Computed values

[r2SCAN+D4] chalcopyrite SnZnAs₂: longitudinal speed of sound = 4.50 km/s, transverse speed of sound = 2.55 km/s, Debye temperature = 286 K; vs expt.: transverse speed of sound 2.49 km/s, Debye temperature 271 K (from data near 4 K, thermal conductivity)
[DFT (PBEsol)] Heusler Pd2HfAl in Fm-3m: longitudinal speed of sound = 4.29 km/s, transverse speed of sound = 1.38 km/s, Debye temperature = 186 K; vs expt.: Debye temperature 182 K (polycrystal, calorimetric, T³ term of the low-temperature heat capacity)
[revPBE] rock-salt KCl in Fm3̄m: longitudinal speed of sound = 3.64 km/s, transverse speed of sound = 2.12 km/s, Debye temperature = 212 K; vs expt.: longitudinal speed of sound 3.88 km/s (sylvite), transverse speed of sound 2.183 km/s (rock salt, single crystal, 297 K, Hill average of single-crystal elastic constants, resonance), Debye temperature 227 K (from elastic constants at ordinary temperatures)
[LAK] α-Ta: longitudinal speed of sound = 4.21 km/s, transverse speed of sound = 2.03 km/s, Debye temperature = 253 K; vs expt.: longitudinal speed of sound 4.113 km/s (298 K, quasi-isotropic), transverse speed of sound 2036 m/s (293 K), Debye temperature 231 K (calorimetric, low-temperature limit, normal state)
[r2SCAN meta-GGA] Cr in Im-3m: longitudinal speed of sound = 6.36 km/s; vs expt.: longitudinal speed of sound 6850 m/s (A2 (bcc), 323 K)
[DFT (PBE)] LuNiC2 in Amm2: longitudinal speed of sound = 5.68 km/s, transverse speed of sound = 3.29 km/s, Debye temperature = 475 K; vs expt.: LuNiC2 (monoclinic CDW superstructure, Cm): Debye temperature 500 K (single crystal, calorimetric, low temperature specific heat)
[RPBE] rock-salt LiCl: longitudinal speed of sound = 5.05 km/s, transverse speed of sound = 2.92 km/s, Debye temperature = 361 K; vs expt.: longitudinal speed of sound 5.256 km/s (rock salt, 295 K, Hill average of measured single-crystal constants, ultrasonic pulse), transverse speed of sound 3.108 km/s (rock salt, 300 K, Hill average of single-crystal constants, ultrasonic pulse), Debye temperature 422 K (calorimetric, limit T to 0 K)
[vdW-DF3-opt2] ZrSiS in P4/nmm: longitudinal speed of sound = 7.27 km/s, transverse speed of sound = 4.38 km/s, Debye temperature = 559 K
[DFT-LDA] 1T-CrTe₂: longitudinal speed of sound = 3.39 km/s, transverse speed of sound = 1.87 km/s, Debye temperature = 214 K
[revPBE] full-Heusler SnZrNi₂: longitudinal speed of sound = 4.85 km/s, transverse speed of sound = 2.29 km/s, Debye temperature = 300 K; vs expt.: Debye temperature 318 K (calorimetric, low-temperature specific heat)
[revPBE] monoclinic Cu₂GeS₃ in Cc: longitudinal speed of sound = 5.05 km/s, transverse speed of sound = 2.76 km/s, Debye temperature = 338 K; vs expt.: longitudinal speed of sound 5.66 km/s (298 K, ultrasonic), Debye temperature 254 K (300 K)
[AM05] AlB2-type MgB₂: longitudinal speed of sound = 10.9 km/s, transverse speed of sound = 6.80 km/s, Debye temperature = 1029 K; vs expt.: Debye temperature 750 K (calorimetric, from zero-field background analysis, specific heat)
[optB88-vdW] fluorite-type In₂Au: longitudinal speed of sound = 2.82 km/s, transverse speed of sound = 1.32 km/s, Debye temperature = 151 K; vs expt.: Debye temperature 187 K (CaF2 type, calorimetric, extrapolated to 0 K)
[revPBE+D3] corundum-type V2O3 in R-3c: longitudinal speed of sound = 8.16 km/s, transverse speed of sound = 4.37 km/s, Debye temperature = 677 K; vs expt.: longitudinal speed of sound 7.517 km/s (α-Al2O3 type (trigonal), single crystal, 273 K, Hill average, ultrasonic pulse), transverse speed of sound 4.058 km/s (α-Al2O3 type (trigonal), single crystal, 273 K, Hill average, ultrasonic pulse), Debye temperature 621.3 K (α-Al2O3 type (trigonal), single crystal, 273 K, from elastic constants, from Hill average moduli, ultrasonic pulse)
[DFT (PBEsol)] fluorite CaF₂: longitudinal speed of sound = 6.61 km/s, transverse speed of sound = 3.59 km/s, Debye temperature = 499 K; vs expt.: longitudinal speed of sound 6.66 km/s (fluorite, polycrystal), transverse speed of sound 3.62 km/s (fluorite, isotropic polycrystal average), Debye temperature 474 K (fluorite, calorimetric)
[vdW-DF3-opt2] tetragonal RhTi: longitudinal speed of sound = 5.62 km/s, transverse speed of sound = 2.44 km/s, Debye temperature = 335 K; vs expt.: RhTi (phase not stated): Debye temperature 383 K (calorimetric)
[DFT (PBEsol)] wurtzite BeO: longitudinal speed of sound = 11.8 km/s, transverse speed of sound = 7.15 km/s, Debye temperature = 1236 K; vs expt.: longitudinal speed of sound 12.16 km/s (298 K), transverse speed of sound 7.3 km/s, Debye temperature 1173 K
[r2SCAN meta-GGA] PbFCl-type BaClF: longitudinal speed of sound = 4.04 km/s
[rev-vdW-DF2] Co₃CeB₂ in P6/mmm: longitudinal speed of sound = 6.61 km/s, transverse speed of sound = 3.68 km/s, Debye temperature = 548 K; vs expt.: Debye temperature 278 K (calorimetric, specific heat)
[r2SCAN meta-GGA] NiYC₂ in Amm2: longitudinal speed of sound = 7.20 km/s, transverse speed of sound = 4.21 km/s, Debye temperature = 600 K; vs expt.: NiYC2 (Cm): Debye temperature 620 K (polycrystal, calorimetric, relaxation calorimetry)
[revPBE+D3] yttrium iron garnet (Fe₅Y₃O₁₂): longitudinal speed of sound = 6.75 km/s, transverse speed of sound = 3.57 km/s, Debye temperature = 521 K; vs expt.: longitudinal speed of sound 7.2 km/s (garnet), transverse speed of sound 3.886 km/s (garnet, 293 K, Hill average of single-crystal elastic constants, ultrasonic pulse), Debye temperature 600 K
[BEEF-vdW] YTe₃ in Cmcm: longitudinal speed of sound = 2.86 km/s, transverse speed of sound = 1.60 km/s, Debye temperature = 149 K; vs expt.: Debye temperature 183.8 K (single crystal, calorimetric, relaxation calorimetry)
[r2SCAN+rVV10] Laves phase CsBi2 in Fd-3m: longitudinal speed of sound = 2.46 km/s, transverse speed of sound = 1.22 km/s, Debye temperature = 121 K; vs expt.: Debye temperature 123 K (single crystal, calorimetric, low-temperature specific heat)
[DFT (PBE)] NiYGe₃ in Cmmm: longitudinal speed of sound = 5.12 km/s, transverse speed of sound = 2.98 km/s, Debye temperature = 372 K; vs expt.: Debye temperature 236 K (from the heat capacity, on a single crystal)